DFT results

Task: estimate the DFT (r2SCAN) result for CsMo3O9 (C2/m, #12).
Answer: cell volume per atom 15.5 A^3/atom
In the lab, CsMo3O9 (C2/m) shows a volume of 15.06 Å³/atom (diffraction).

Q: What does DFT (r2SCAN) give for BaAg2Zn3 (Cmcm)?
A: The cell volume per atom is 21.5 A^3/atom.

Task: estimate the r2SCAN+rVV10 result for Na3Mg2In3 (P-62m, #189).
Answer: cell volume per atom 25.3 A^3/atom

Task: estimate the DFT (r2SCAN) result for CaSiN2 (I-42d, #122) (nonmagnetic calculation).
Answer: cell volume per atom 12.0 A^3/atom
Measurements on CaSiN2 (Pbca) find a volume of 12.11 Å³/atom (150 K, diffraction).

Q: What does DFT (r2SCAN) give for Zr4Co2N (Fd-3m, #227)?
A: The cell volume per atom is 16.1 A^3/atom.

Task: estimate the r2SCAN+rVV10 result for TiO(SO4) (Pnma).
Answer: cell volume per atom 13.6 A^3/atom
Measurements on it find a volume of 12.95 Å³/atom (298 K, diffraction).

Task: estimate the DFT (r2SCAN) result for Cr3BO6 (Pnma).
Answer: cell volume per atom 9.2 A^3/atom
In the lab, it shows a volume of 9.14 Å³/atom (diffraction).

Task: estimate the PBE0 result for clinohedrite (CaZnSiO4·H2O).
Answer: cell volume per atom 10.8 A^3/atom
As measured, CaZnSiO4·H2O (Cc) has a volume of 10.56 Å³/atom (diffraction).

Task: estimate the r2SCAN+rVV10 result for Ba8Bi4O3 (I4/mmm, #139).
Answer: cell volume per atom 35.0 A^3/atom

Q: What does r2SCAN+rVV10 give for Sc2SiTe (I4_1/amd, #141)?
A: The cell volume per atom is 23.0 A^3/atom.

Q: What does HSEsol give for In7SbAs8S32 (I-4, #82)?
A: The cell volume per atom is 25.7 A^3/atom.

Task: estimate the DFT (r2SCAN) result for Mg8CoAl15O32 (R-3m, #166).
Answer: cell volume per atom 9.4 A^3/atom

Task: estimate the DFT (r2SCAN) result for W31Mo (Fm-3m, #225).
Answer: cell volume per atom 15.9 A^3/atom

Q: What does DFT (r2SCAN) give for MnAl3 (I4/mmm, #139)?
A: The cell volume per atom is 14.4 A^3/atom.

Q: What does r2SCAN+rVV10 give for Li2CdSb (Fm-3m, #225)?
A: The cell volume per atom is 19.0 A^3/atom.

Task: estimate the DFT (r2SCAN) result for Ni2P (P-62m).
Answer: cell volume per atom 10.9 A^3/atom
Experiment gives it a volume of 11.17 Å³/atom (diffraction).